{"formula": "Ni2PdPt9", "sg": "P4/mmm", "xc": "hybrid DFT (HSE06)", "theoretical band gap [eV]": 0.00}
{"formula": "Rb3NpO4(OH)2·3H2O", "sg": "C2/c", "xc": "DFT (r2SCAN)", "theoretical band gap [eV]": 1.91}
{"formula": "Rh5CuIn4", "sg": "P4/mmm", "xc": "hybrid DFT (HSE06)", "theoretical band gap [eV]": 0.00}
{"formula": "aurostibite (gold diantimonide)", "xc": "DFT (r2SCAN)", "theoretical band gap [eV]": 0.00, "experiment": "band gap 0 eV (a metal, no gap)"}